First-principles data

compound & space group & case & theory & remark & result & experiment \\
\hline
SnSrAuAgCl$_{6}$ & R3 & - & r²SCAN & - & ρ 4.135 g/cm3; average nearest-neighbour interatomic distance 2.624 Å; lattice parameter a 7.055 Å; average distance d$_{avg}$ from Ag to the 6 nearest atoms 2.773 Å; average distance d$_{avg}$ from Au to the 6 nearest atoms 3.175 Å & - \\
L12 Pt$_{3}$V & - & uniaxial [001] strain of +3%, laterally clamped & r²SCAN & - & magnetization M 0.3 Bohr magnetons per atom & unstrained Pt3V (Cu3Au type, Pm-3m): saturation moment per atom = 0.0253 μB (atomically ordered) \\
magnesium zinc oxide Mg$_{2}$ZnO$_{3}$ & I4/mmm & +1.2% axial strain in the [110] direction & GW (G0W0@r2SCAN) & - & calculated minimum direct energy gap 5.750 eV & - \\
Ca3SeSiC2 & Cmmm & - & TPSS & doubtful: it includes the strain energy of another functional's geometry & formation enthalpy -0.3 eV per atom & - \\
Sc3Co2Ga & P4/mmm & - & r2SCAN+SOC & - & density of electronic states g(E) within roughly 0.2 eV on either side of the Fermi level 0.381 states/eV per atom; maximum local spin moment 1.345 μ_B; largest absolute orbital contribution to an atom's magnetic moment 0.042 μ_B & - \\
BiMg$_{4}$SbAs$_{2}$O$_{12}$ & Amm2 & - & LDA & doubtful: it includes the strain energy of another functional's geometry & formation enthalpy -2.2 eV per atom & - \\
AlB2-type MgB2 & P6/mmm & - & PET-OMat-S (machine-learned potential) & - & volume per atom 10 Å^3/atom & volume = 9.68 Å³/atom (diffraction) \\
FeRh2In & P4/mmm & - & HSE & - & volume per atom 15 Å^3/atom & - \\